| Formula | Space group | Case | Method | Remark | Result | lab value |
|---|---|---|---|---|---|---|
| L12 CuNi₃ | - | - | PET-OMat-S (machine-learned potential) | - | formation energy from the elements 0.04 eV/atom | - |
| LiI | P63mc | (10-10) surface, 11.9 Å film | TPSS | doubtful: it includes the strain energy of another functional's geometry | surface energy σ 0.11 J m-2 | - |
| CaMoO₄ (001) | I4₁/a, No. 88 | 8.3 Å film | LDA | - | E_vac − E_VBM 7.67 eV | - |
| GeSi₅ | P1̄, No. 2 | Al_Ge center, 1 in 4 | GGA-PBE | doubtful | ΔE_sub 0.72 eV | - |
| Hf₃ZrTi₂N₆ (100) | C2/m, No. 12 | 4.7 Å film | GGA-PBEsol | - | density of states N(E) averaged over approximately EF ± 0.2 eV 0.577 states/eV per atom | - |
| MnAlGe | - | (100) thin film, about 10 Å thick, with Na for the outermost Mn | PBE+rVV10L | - | work function 2.35 eV | - |
| CeCu₂Ge₂ | I4/mmm, No. 139 | - | GGA-PBEsol | - | length of lattice vector a 4.110 Å; length of lattice vector c 10.03 Å; density 8.086 g/cm^3; average nearest-neighbor distance 2.566 Å; minimum nearest-neighbour distance 2.419 Å | a = 4.143, c = 10.156 Å (1.5 K, neutron powder diffraction) |
| L12 MgAg₃ (111) | Pm3̄m, No. 221 | 4.7 Å film | GGA-PBEsol | - | surface energy σ 0.94 J m-2 | - |
| B₂AsSb (112̄0) | P3m1, No. 156 | 3.6 Å film | LAK | - | E_vac − E_VBM 5.39 eV | - |
| PtNi₂ | - | (110) thin film, about 8 Å thick ({100} on the underlying cubic axes) | GGA-PBEsol | - | net magnetization 0.54 μB/atom | - |
| Ru | - | - | GGA-PBE | - | length of lattice vector a 2.722 Å; length of lattice vector c 4.289 Å; density 12.20 g/cm^3; average nearest-neighbor distance 2.659 Å; minimum nearest-neighbour distance 2.659 Å | a = 2.704, c = 4.282 Å (hcp, 298 K), density 12.2 g/cm³ (at STP) |
| C₂As₂Te | P3̄m1, No. 164 | - | PBE+D3(BJ) | - | V/N 15.9 Å3/atom | - |
| Ga6AsN5 | P31m | Pb substituting for Ga (site 2 of 3), 1 in 18 | GGA-PBEsol | doubtful: it includes the strain energy of another functional's geometry | ΔE_sub 3.16 eV | - |
| H₄CdZnO₄ | P2/m, No. 10 | 2D form, 2 layers | HSE06@PBE | - | E_vac − E_VBM 5.41 eV | - |
| GaAl (010) | Cm, No. 8 | 8.9 Å film | MACE-MPA-0 (machine-learned potential) | - | surface energy σ 0.66 J m-2 | - |
| GaAl2SbAs2 | I-4m2 | (100) surface, 4.2 Å film | HSE06@PBE | - | E_vac − E_VBM 5.44 eV | - |
| BeO (001) | P4₂/mnm, No. 136 | 8.1 Å film | HSEsol | - | E_vac − E_VBM 8.29 eV | - |
| MgZnTe2 | Pmn21 | (100) surface, 6.7 Å film | GGA-PBE | - | surface energy σ 0.25 J m-2 | - |
| MgZn₅O₆ | P3m1, No. 156 | neutral Vac_Zn center (site 5 of 5), 36-atom cell, from the pure elements | SevenNet-l3i5 (machine-learned potential) | - | formation energy 5.19 eV | - |
| YNi2B2C | I4/mmm | neutral B vacancy, 30-atom cell | GGA-PBEsol | - | average nearest-neighbor outward relaxation at the defect site -0.232 Å; largest displacement magnitude among host-lattice atoms 0.232 Å | - |
| SnC (101̄0) | P6₃mc, No. 186 | 9.2 Å film, hydrogen-capped | SevenNet-0 (machine-learned potential) | - | surface formation energy with respect to the bulk and H₂ molecules -0.077 J m-2 | - |
| tetragonal HfO₂ | - | neutral Vac_O center, under +3% of biaxial strain in the (001) plane, 24-atom cell | GGA-PBEsol | - | largest displacement magnitude among host-lattice atoms 0.079 Å | - |
| Sr₄As₂O (100) | I4/mmm, No. 139 | 12.2 Å film | GGA-PBE | - | surface energy σ 0.73 J m-2 | - |
| LuN (110) | Fm3̄m, No. 225 | 10.1 Å film | PET-OMat-S+D3(BJ) (machine-learned potential) | - | surface energy σ 2.89 J m-2 | - |
| proustite (Ag₃AsS₃) | - | - | RPBE | - | calculated electronic band gap 0.94 eV | optical gap 2.01 eV (with the transitions taken as indirect, at an unstated temperature, from a Tauc plot) |
| CuAl2-type Zr₂Rh | - | Pd_Rh center, 1 in 8 | r²SCAN | - | density of states N(E) averaged over approximately EF ± 0.4 eV 1.201 states/eV per atom | - |
| In4Se3S | C2/m | sheet, 2 layers | r2SCAN+D3(BJ) | - | electron affinity 4.38 eV | - |
| InGa₂As₂Sb | P3m1, No. 156 | neutral In_As center (next to 3 Ga and 1 In), 24-atom cell, from the pure elements | GGA-PBE | doubtful: it includes the strain energy of another functional's geometry | formation energy 2.07 eV | - |
| zinc-blende SnGe (110) | - | 8.6 Å film, hydrogen-capped | PBE+D3(BJ) | - | calculated electronic band gap 0.74 eV | - |
| RuNiCu | I4mm, No. 107 | - | GGA-PBEsol | - | density of states N(E) averaged over approximately EF ± 0.2 eV 1.272 states/eV per atom; average electron speed at the Fermi level 2.731 10⁵ m/s | - |
| 15R-ZnS | - | Se_S center (site 4 of 5), 1 in 20 | GGA-PBE | - | ΔE_sub 0.31 eV | - |
| TaNbAsP (010) | Pc, No. 7 | 4.8 Å film | GGA-PBE | - | surface energy σ 1.65 J m-2 | - |